Computed values

Within DFT (PBEsol), HgInGaTe₄ (space group Aem2, #39) is found to have a lattice constant a of 8.651 Å, a lattice constant b of 8.610 Å, a lattice constant c of 12.28 Å, a density of 6.506 g/cm³ and a mean distance to the nearest neighbour of 2.700 Å. ordered In₀.₅Al₀.₅Sb (space group R3m, #160) (at 1.5 GPa) was studied in DFT (PBE), where its lattice constant a equals 4.496 Å, its lattice constant c equals 22.04 Å, its density equals 4.975 g/cm³, its mean distance to the nearest neighbour equals 2.711 Å, its shortest distance from Al to its first shell of neighbours equals 2.665 Å and its longest distance from Al to its first shell of neighbours equals 2.719 Å. brookite TiO2 (space group Pbca) (-3% uniaxial strain along [010]) was studied in DFT (PBE), where its lattice constant a equals 5.240 Å, its lattice constant b equals 8.986 Å, its lattice constant c equals 5.558 Å, its density equals 4.054 g/cm³, its mean distance to the nearest neighbour equals 1.884 Å and its shortest distance from O to its first shell of neighbours equals 1.866 Å. When TiO2 (oP24, Pbca) is measured, a = 9.19 Å (on the paper's own axes). When unstrained TiO2 (brookite, Pbca) is measured, the density is 4.17 g/cm³ (theoretical density). Within DFT (PBEsol), Ag₂PbHfS₄ (space group C2/m, #12) is found to have a lattice constant a of 13.59 Å, a lattice constant b of 3.722 Å, a lattice constant c of 7.269 Å, a density of 6.878 g/cm³, a mean distance to the nearest neighbour of 2.612 Å and a β of the conventional cell of 106.6 °. NbMoN₂ (space group P3̄m1, #164) (at 10 GPa) was studied in DFT (r2SCAN), where its lattice constant a equals 2.859 Å, its lattice constant c equals 5.715 Å, its density equals 8.900 g/cm³, its mean distance to the nearest neighbour equals 2.175 Å, its shortest distance from Nb to its first shell of neighbours equals 2.201 Å and its longest distance from Nb to its first shell of neighbours equals 2.201 Å. tantalum tetratelluride (TaTe₄) (space group P4/mcc, #124) was studied in DFT (r2SCAN), where its lattice constant a equals 6.615 Å, its lattice constant c equals 6.922 Å, its density equals 7.582 g/cm³ and its mean distance to the nearest neighbour equals 2.892 Å. In experiments on it, a = 6.51, c = 6.81 Å (powder X-ray diffraction). Within DFT-LDA, AgCuCr2Se4 (space group Cm) is found to have a lattice constant a of 13.11 Å, a lattice constant b of 3.648 Å, a lattice constant c of 6.356 Å, a density of 6.545 g/cm³, a mean distance to the nearest neighbour of 2.414 Å and a β of the conventional cell of 99.33 °. MoNiCuAl (space group Pmmm, #47) (-1% biaxial strain in the (001) plane) was studied in DFT (PBEsol), where its lattice constant a equals 3.621 Å, its lattice constant b equals 3.660 Å, its lattice constant c equals 3.846 Å, its density equals 7.986 g/cm³, its mean distance to the nearest neighbour equals 2.574 Å and its shortest distance from Cu to its first shell of neighbours equals 2.574 Å. Within DFT (PBEsol), Ni₃ISn₂N (space group R3m, #160) is found to have a lattice constant a of 5.783 Å, a lattice constant c of 12.35 Å, a density of 7.723 g/cm³ and a mean distance to the nearest neighbour of 2.097 Å. Within DFT (r2SCAN), YAl3O6 (space group R3) (+2.4% uniaxial strain along [0001]) is found to have a lattice constant a of 4.999 Å, a lattice constant c of 13.50 Å, a density of 4.534 g/cm³, a mean distance to the nearest neighbour of 1.907 Å, a shortest distance from Al to its first shell of neighbours of 1.854 Å and a longest distance from Al to its first shell of neighbours of 2.002 Å. Within PBE+D3(BJ), P-gold monobromide (+0.8% biaxial strain in the (001) plane) is found to have a lattice constant a of 4.239 Å, a lattice constant c of 12.22 Å, a density of 8.379 g/cm³, a mean distance to the nearest neighbour of 2.480 Å, a shortest distance from Au to its first shell of neighbours of 2.480 Å and a longest distance from Au to its first shell of neighbours of 2.480 Å. In the lab, unstrained AuBr (P42/ncm) shows a = 4.296, c = 12.146 Å (diffraction). In the lab, unstrained AuBr (phase not stated) shows a density of 7.9 g/cm³. Within DFT (PBEsol), LaCrGe₃ (space group P6₃/mmc, #194) (-2% biaxial strain in the (0001) plane) is found to have a lattice constant a of 6.004 Å, a lattice constant c of 5.713 Å, a density of 7.613 g/cm³, a mean distance to the nearest neighbour of 2.562 Å, a shortest distance from Cr to its first shell of neighbours of 2.449 Å and a longest distance from Cr to its first shell of neighbours of 2.449 Å. When unstrained LaCrGe3 (P63/mmc) is measured, a = 6.2, c = 5.766 Å (single crystal, 295 K, single-crystal X-ray diffraction). AgAu₆In₅ (space group P3m1, #156) was studied in DFT (PBEsol), where its lattice constant a equals 3.161 Å, its lattice constant c equals 27.70 Å, its density equals 12.92 g/cm³ and its mean distance to the nearest neighbour equals 2.866 Å. MnP-type nickel germanide was studied in DFT (PBEsol), where its lattice constant a equals 5.327 Å, its lattice constant b equals 3.430 Å, its lattice constant c equals 5.745 Å, its density equals 8.309 g/cm³, its mean distance to the nearest neighbour equals 2.325 Å and its shortest distance from Ge to its first shell of neighbours equals 2.325 Å. In the lab, NiGe (Pnma) shows a = 5.381, b = 3.428, c = 5.811 Å (on the paper's own axes). Within DFT (PBEsol), Ti₄CN₃ (space group Pmmm, #47) (+3% biaxial strain in the (001) plane) is found to have a lattice constant a of 3.079 Å, a lattice constant b of 4.344 Å, a lattice constant c of 5.884 Å, a density of 5.180 g/cm³, a mean distance to the nearest neighbour of 2.125 Å and a shortest distance from Ti to its first shell of neighbours of 2.119 Å. zirconium(IV) sulfide (ZrS₂) (space group Pca2₁, #29) (+1.5% uniaxial strain along [100]) was studied in DFT (PBEsol), where its lattice constant a equals 6.472 Å, its lattice constant b equals 5.980 Å, its lattice constant c equals 6.054 Å, its density equals 4.404 g/cm³, its mean distance to the nearest neighbour equals 2.524 Å and its shortest distance from Zr to its first shell of neighbours equals 2.484 Å. When unstrained ZrS2 (phase not stated) is measured, the density is 3.87 g/cm³ (hexagonal). Within DFT (PBE), La₉Y₂Fe₄In₉ (space group Cmmm, #65) is found to have a lattice constant a of 15.14 Å, a lattice constant b of 22.33 Å and a lattice constant c of 3.814 Å. ordered In₁.₅Al₀.₅O₃ (space group R3, #146) (-1.6% biaxial strain in the (0001) plane) was studied in DFT-LDA, where its lattice constant a equals 5.209 Å, its lattice constant c equals 14.15 Å, its density equals 7.003 g/cm³, its mean distance to the nearest neighbour equals 1.965 Å, its shortest distance from In to its first shell of neighbours equals 2.073 Å and its longest distance from In to its first shell of neighbours equals 2.249 Å. shandite (Ni₃Pb₂S₂) was studied in DFT (r2SCAN), where its lattice constant a equals 5.633 Å, its lattice constant c equals 13.60 Å, its density equals 8.725 g/cm³, its mean distance to the nearest neighbour equals 2.349 Å, its shortest distance from S to its first shell of neighbours equals 2.167 Å and its longest distance from S to its first shell of neighbours equals 2.167 Å. In the lab, it shows a = 5.576, c = 13.658 Å (β, shandite, 298 K, natural specimen, X-ray diffraction) and a density of 8.72 g/cm³ (shandite). Within DFT (PBE), ordered In₀.₇₅Ga₀.₂₅Sb (space group Cm, #8) (-1% biaxial strain in the (001) plane) is found to have a lattice constant a of 15.16 Å, a lattice constant b of 4.582 Å, a lattice constant c of 8.050 Å, a density of 5.428 g/cm³, a mean distance to the nearest neighbour of 2.774 Å and a shortest distance from Sb to its first shell of neighbours of 2.686 Å. CaLa₂CrO₆ (space group R3̄, #148) was studied in DFT (PBEsol), where its lattice constant a equals 5.783 Å, its lattice constant c equals 13.39 Å, its density equals 5.985 g/cm³ and its mean distance to the nearest neighbour equals 2.039 Å. Within DFT (PBEsol), WMo3N4 (space group P2/m) is found to have a lattice constant a of 4.905 Å, a lattice constant b of 2.835 Å, a lattice constant c of 5.663 Å, a density of 11.13 g/cm³, a mean distance to the nearest neighbour of 2.159 Å and a β of the conventional cell of 90.02 °. Within DFT (PBEsol), disilicon dinitride oxide (Si₂N₂O) (space group Cmc2₁, #36) (-2% biaxial strain in the (010) plane) is found to have a lattice constant a of 8.743 Å, a lattice constant b of 5.564 Å, a lattice constant c of 4.768 Å, a density of 2.869 g/cm³, a mean distance to the nearest neighbour of 1.659 Å and a shortest distance from Si to its first shell of neighbours of 1.624 Å. Experimentally, Si2N2O (Cmc21) has a = 8.871, b = 5.491, c = 4.85 Å (diffraction, on the paper's own axes). Experimentally, unstrained Si2N2O (Cmc21) has a density of 2.8 g/cm³ (theoretical (fully dense) density). Within PBE+D3(BJ), TiSn₃Se₈ (space group P3̄m1, #164) is found to have a lattice constant a of 3.767 Å, a lattice constant c of 23.82 Å, a density of 5.876 g/cm³ and a mean distance to the nearest neighbour of 2.685 Å.